| Formula | Symmetry | Case | Functional | Remark | Result | lab value |
|---|---|---|---|---|---|---|
| alpha-cristobalite-like CO2 | - | (001) surface plane, t_film = 7.1 Å | BLYP | doubtful: it includes the strain energy of another functional's geometry | γ_surf -0.93 J/m² | - |
| rhombohedral CsGeBr3 | R3m | - | PBE | - | theoretical widest band gap in the vicinity of the Fermi level 1.430 eV; theoretical energy separation between the highest filled and lowest empty states 1.430 eV | - |
| InGaBi2 | P3m1 | - | MACE-MPA-0 (machine-learned potential) | - | arithmetic mean of the Voigt and Reuss shear moduli 11.58 GPa; modulus of elasticity (Hill average) 31.20 GPa; stiffness matrix element C11 48.46 GPa; stiffness matrix element C12 27.38 GPa; stiffness matrix element C13 23.59 GPa; stiffness matrix element C33 60.73 GPa | - |
| K2PdBr3Cl | Amm2 | - | PBE | doubtful: it includes the strain energy of another functional's geometry | energy relative to the composition-weighted average of K2PdCl4 and K2PdBr4 in their P4/mmm forms 1.010 meV/atom | - |
| TaWSi4 | Cmmm | (100) surface plane, t_film = 9.1 Å | PBEsol | - | average nearest-neighbor distance 2.577 Å; slab thickness between the outermost nuclei 7.016 Å; minimum nearest-neighbour distance 2.493 Å | - |
| CdZn3S2Se2 | Cmm2 | neutral Zn vacancy (V_Zn) (site 2 of 2), 32-atom simulation cell, with respect to the elemental phases | RPBE | doubtful: it includes the strain energy of another functional's geometry | formation energy E_f 2.87 eV | - |
| CuAl2 | Cmmm | (010) surface, 17.4 Å film | revPBE+D3(BJ) | - | average DOS within approximately ±0.2 eV of the Fermi level 0.339 states/eV per atom | - |
| Bi2Sb2Se3Te3 | Cm | (010) surface plane, t_film = 4.2 Å | HSE06@PBE | - | theoretical lowest direct bandgap 2.378 eV | - |
| GaAlP2 | I-42d | Al-site In (In_Al), 1 in every 8 substituted | PBE | doubtful: it includes the strain energy of another functional's geometry | energy of substitution 1.01 eV | - |
| rocksalt MgO | - | (001) surface plane, t_film = 12.6 Å | r2SCAN | - | ionization potential (IP) 5.45 eV | MgO (Fm-3m): ionisation energy = 6.7 eV (MIES) |
| InBP2 | R3m | (11-20) surface, 7.3 Å film | r2SCAN | - | E_vac − E_CBM 4.40 eV | - |
| Ta3Mo2CrN6 | P3m1 | O substituting for N (site 6 of 6), 16.7% O | PBE | - | average DOS within approximately ±0.4 eV of the Fermi level 0.477 states/eV per atom | - |
| MnP-type IrSi | Pnma | - | LDA | - | formation enthalpy -0.73 eV atom⁻¹ | formation enthalpy = -129 kJ/mol, or -0.667 eV per atom |
| Sc3AlN4 | Cmmm | neutral Al vacancy (V_Al), 32-atom simulation cell, with respect to the elemental phases | r2SCAN | doubtful | formation energy E_f 8.03 eV | - |
| CuO | P4_2/mmc | (101) surface plane, t_film = 7.6 Å | rev-vdW-DF2 | - | average DOS within approximately ±0.2 eV of the Fermi level 0.676 states/eV per atom | - |
| ZrSiS | P4/nmm | neutral Zr vacancy (V_Zr), 24-atom simulation cell, with respect to the elemental phases | PBEsol | doubtful: it includes the strain energy of another functional's geometry | formation energy E_f 4.67 eV | - |
| Heusler Ni2ZnGe | - | neutral Ni vacancy (V_Ni), 32-site supercell | r2SCAN | - | mean radial shift ⟨Δr⟩ of the defect's first neighbours (negative if inward) -0.073 Å; greatest distance moved by any host atom 0.137 Å | - |
| monoclinic Ag2CO3 | - | (001) surface plane, t_film = 15.0 Å | LAK | - | E_vac − E_CBM 5.25 eV | - |
| MgCaO2 | R-3m | (10-10) surface plane, t_film = 5.5 Å | PBE+D3(BJ) | - | theoretical energy band gap 2.15 eV | - |
| HfZrSn2O8 | P-1 | - | rSCAN | doubtful: it includes the strain energy of another functional's geometry | formation enthalpy -2.87 eV atom⁻¹ | - |
| Ge3Sn | P-3m1 | - | PBE+D3(BJ) | doubtful: it includes the strain energy of another functional's geometry | formation enthalpy 0.06 eV atom⁻¹ | - |
| Al4N3P | Pm | biaxially strained by +1.5% in the ordered crystal's own (001) plane | HSEsol | - | theoretical widest band gap in the vicinity of the Fermi level 1.373 eV; theoretical energy separation between the highest filled and lowest empty states 1.373 eV | - |
| Al5GaN6 | P31m | - | PBEsol | - | orientationally averaged effective hole mass (harmonic average) 0.639 m_0; arithmetic mean of the Voigt and Reuss shear moduli 117.5 GPa; modulus of elasticity (Hill average) 294.7 GPa; stiffness matrix element C11 374.3 GPa; stiffness matrix element C12 135.5 GPa | - |
| TiS3 | P2_1/m | - | HSE06 | - | theoretical energy band gap 1.10 eV | band gap = 0.9 eV (77 K, photocurrent spectroscopy) |
| W2Se3Te | P3m1 | neutral W vacancy (next to 6 Se), 24-atom cell, from the pure elements | PET-OMat-S+D3(BJ) (machine-learned potential) | - | formation energy E_f 4.32 eV | - |
| yuanjiangite (AuSn) | - | (11-20) surface plane, t_film = 8.6 Å | rev-vdW-DF2 | - | theoretical energy band gap 0.00 eV | bulk AuSn (B8_1, P63/mmc): band gap = 0 eV (a metal, no gap) |
| SrSn4 | Cmcm | - | r2SCAN | - | average DOS within approximately ±0.4 eV of the Fermi level 0.446 states/eV per atom | - |
| WMoO6 | P4mm | O-site N (N_O) (next to 1 W), N doping level: 16.7% | PBE | - | total spin magnetic moment of the cell 1 μB; highest spin moment of any atom 0.224 μB | - |
| SrBaH4 | P4/mmm | (101) surface plane, t_film = 3.5 Å | HSEsol | - | theoretical lowest direct bandgap 3.559 eV | - |
| In3Ga2PAs4 | R3m | (11-20) surface plane, t_film = 4.2 Å | vdW-DF | - | theoretical lowest direct bandgap 1.885 eV | - |
| TaVRu2 | P4/mmm | (110) surface plane, t_film = 6.2 Å | PBE | - | work function φ 4.66 eV | - |
| FeB-type TiSi | - | (010) surface plane, t_film = 9.1 Å | WC | - | Fermi-level density of states 0.445 states/eV per atom | - |